{"compound": "LiCaAlF6 (lithium calcium aluminum fluoride)", "space_group": "#163", "system": "+2% biaxial strain in the (0001) plane", "expt.": "unstrained LiCaAlF6 (colquiriite, P-31c): a = 5.02, c = 9.67 Å, density = 2.94 g/cm³ (measured specific gravity)", "method": "PBE", "a-axis length [Å]": 5.174, "c-axis length [Å]": 9.579, "ρ_calc [g/cc]": 2.812, "average distance from each atom to its closest neighbor [Å]": 1.917, "shortest F nearest-neighbour distance [Å]": 1.838, "longest F bond length in the first coordination shell [Å]": 2.072}
{"compound": "Al2PAs", "space_group": "#115", "method": "PBE", "softest optical mode frequency at q = 0 (negative if unstable) [cm^-1]": 120.7, "one-third of the trace of the high-frequency dielectric tensor": 8.833}
{"compound": "BaSnTi2O6", "space_group": "#123", "method": "PBE", "remark": "doubtful: it includes the strain energy of another functional's geometry", "formation energy [eV atom⁻¹]": -2.62}
{"compound": "CaIrS2O", "space_group": "#63", "system": "at 5 GPa", "method": "r2SCAN", "longest Ir bond length in the first coordination shell [Å]": 2.329, "relative volume variation [%]": -4.821}
{"compound": "Cd3STe2", "space_group": "P-3m1", "method": "PBEsol", "volume [A^3/atom]": 24.5}
{"compound": "Zr4HfN5", "space_group": "#166", "method": "PBEsol", "volume [A^3/atom]": 11.7}
{"compound": "MgSiN2 (magnesium silicon nitride)", "space_group": "#156", "system": "+1.5% biaxial strain in the (0001) plane", "method": "RPBE", "softest optical mode frequency at q = 0 (negative if unstable) [cm^-1]": 213.9}
{"compound": "HfGeO4", "space_group": "P-4m2", "system": "at 16 GPa", "method": "LDA", "remark": "doubtful", "directionally averaged hole effective mass (harmonic mean) [m_e]": 1.467}
{"compound": "Zn5STe4", "space_group": "#139", "method": "PET-OMat-S (machine-learned potential)", "formation energy [eV atom⁻¹]": -0.22}
{"compound": "Li4ZrCO6", "space_group": "#5", "system": "at 16 GPa", "method": "PBEsol", "volume [A^3/atom]": 8.9}
{"compound": "Ce3SnO8", "space_group": "#12", "method": "PBEsol", "remark": "doubtful", "directionally averaged hole effective mass (harmonic mean) [m_e]": 2.339}
{"compound": "Sr4ZrO6", "space_group": "R-3c", "method": "SevenNet-l3i5 (machine-learned potential)", "remark": "without LO-TO splitting", "ω_max(Γ) [cm^-1]": 592}
{"compound": "α-quartz silicon dioxide", "space_group": "#154", "system": "+1% biaxial strain in the (0001) plane, other dimensions held", "method": "non-SCC DFTB (tight binding)", "total energy per atom referenced to zero strain [meV/atom]": 0.557, "average in-plane stress (tensile positive) [GPa]": 0.724}
{"compound": "Ti4CN", "space_group": "I-4m2", "system": "+1% biaxial strain in the (001) plane", "method": "rSCAN", "volume [A^3/atom]": 13.1}
{"compound": "SnMgO2", "space_group": "#11", "method": "PBE0@PBE", "theoretical lowest direct bandgap [eV]": 3.812}
{"compound": "FeCoSn2", "space_group": "#4", "method": "SevenNet-l3i5 (machine-learned potential)", "bulk modulus K [GPa]": 144}
{"compound": "Mg4SiGe", "space_group": "#166", "system": "+1.6% biaxial strain in the (0001) plane, other dimensions held", "method": "PBE+D3", "remark": "doubtful: the gap is so narrow that the bands may be crossed or inverted", "theoretical lowest direct bandgap [eV]": 0.739}
{"compound": "WSSe", "system": "2D slab", "method": "PBEsol", "remark": "doubtful", "EA [eV]": 4.14}
{"compound": "HgCl2 (mercury(II) chloride)", "system": "2D slab", "method": "r2SCAN", "electron effective mass [m_e]": 0.66}
{"compound": "Mg3SeTe2", "space_group": "#156", "method": "PET-MAD-S 1.6 (machine-learned potential)", "modulus of rigidity (Hill average) [GPa]": 14.69, "isotropic Young's modulus in the Voigt–Reuss–Hill (VRH) scheme [GPa]": 39.13, "elastic tensor component C11 [GPa]": 62.34, "elastic tensor component C12 [GPa]": 28.14, "elastic tensor component C13 [GPa]": 24.89, "elastic tensor component C33 [GPa]": 68.01}
{"compound": "CdZnO2", "space_group": "#26", "method": "PBEsol", "a-axis length [Å]": 3.380, "length of lattice vector b [Å]": 5.990, "c-axis length [Å]": 5.491, "ρ_calc [g/cc]": 6.267, "average distance from each atom to its closest neighbor [Å]": 2.025}
{"compound": "Ba2MnHgS4", "space_group": "P4/mmm", "system": "spins ferromagnetic", "method": "HSE03", "largest local magnetic moment (spin contribution) [Bohr magnetons]": 4.196}
{"compound": "Ba2HfZrO6", "space_group": "#123", "method": "SevenNet-l3i5 (machine-learned potential)", "volume [A^3/atom]": 15.1}
{"compound": "Ti3TaCo8", "space_group": "#160", "method": "PBEsol", "DOS within ~0.4 eV of E_F [states/eV per atom]": 1.397, "spin polarisation in the vicinity of the Fermi level [%]": -3.83}
{"compound": "Co2Pd2SiGe", "space_group": "#156", "system": "on the lattice of Co2Ni2SiGe", "method": "PBE", "DOS within ~0.2 eV of E_F [states/eV per atom]": 0.644}
{"compound": "La3AgSiS7", "space_group": "#173", "system": "-0.5% biaxial strain in the (0001) plane", "expt.": "unstrained La3AgSiS7 (P63): a = 10.421, c = 5.785 Å (293 K, diffraction)", "method": "PBE", "a-axis length [Å]": 10.44, "c-axis length [Å]": 5.859, "ρ_calc [g/cc]": 4.668, "average distance from each atom to its closest neighbor [Å]": 2.437, "shortest La nearest-neighbour distance [Å]": 2.919, "longest La bond length in the first coordination shell [Å]": 3.730}
{"compound": "AgCrSeTe", "space_group": "R3m", "method": "PBEsol", "remark": "without LO-TO splitting", "ω_max(Γ) [cm^-1]": 255}
{"compound": "In4SbP3", "space_group": "P-43m", "system": "+0.8% biaxial strain in the (001) plane", "method": "GFN1-xTB (tight binding)", "total energy per atom referenced to zero strain [meV/atom]": 0.628, "average in-plane stress (tensile positive) [GPa]": 0.456}
{"compound": "NiCuAl2", "space_group": "#10", "method": "PET-OMat-S (machine-learned potential)", "remark": "without LO-TO splitting", "ω_max(Γ) [cm^-1]": 387}
{"compound": "Ge3Sn3N8", "space_group": "#6", "method": "PET-MAD-S 1.6 (machine-learned potential)", "volume [A^3/atom]": 14.4}
{"compound": "WMo", "space_group": "Cmmm", "system": "-0.8% uniaxial strain along [001]", "method": "PET-OMat-S (machine-learned potential)", "total energy per atom referenced to zero strain [meV/atom]": 1.080, "uniaxial tensile stress (negative in compression) [GPa]": -2.661}
{"compound": "WMoS4", "system": "2D slab, +0.75% uniaxial strain in its plane, at right angles to a shortest lattice vector", "method": "LDA", "E_vac − E_VBM [eV]": 6.02}